Calculated properties

DFT (PBEsol) run on L12 Fe3Ga (Pm-3m), +1.5% uniaxial strain along [001] finished: volume = 11.7 Å3/atom [experiment: unstrained Fe3Ga (Pm-3m): volume 12.45 Å³/atom (diffraction)]
PET-MAD-S 1.6 (machine-learned potential) run on ScGaAl2N4 (P-42m, No. 111), 10 GPa finished: volume = 11.1 Å3/atom
DFT (r2SCAN) run on B1 VC, +1.6% biaxial strain parallel to (001) finished: volume = 9.1 Å3/atom [experiment: unstrained VC (Fm-3m): volume 9.14 Å³/atom (diffraction)]
rev-vdW-DF2 run on 1T-HfSe2 (P-3m1, No. 164) finished: volume = 25.2 Å3/atom
DFT (LDA) run on NbTiMoN3 (Amm2, No. 38) finished: volume = 9.8 Å3/atom
DFT (r2SCAN) run on YGaAl2N4 (C2/m) finished: volume = 10.2 Å3/atom
PET-MAD-S 1.6 (machine-learned potential) run on Sc5Al2N7 (R-3m, No. 166) finished: volume = 10.4 Å3/atom
rev-vdW-DF2 run on MnTiS2Br2 (Pmm2, No. 25) finished: volume = 21.8 Å3/atom